Simulation summary

CdCl2 (R-3m), -1.5% biaxial strain in the (0001) plane by r2SCAN+D3(BJ) -> volume 24.3 Å³/atom [expt.: unstrained CdCl2 (R-3m): volume 24.94 Å³/atom (diffraction)]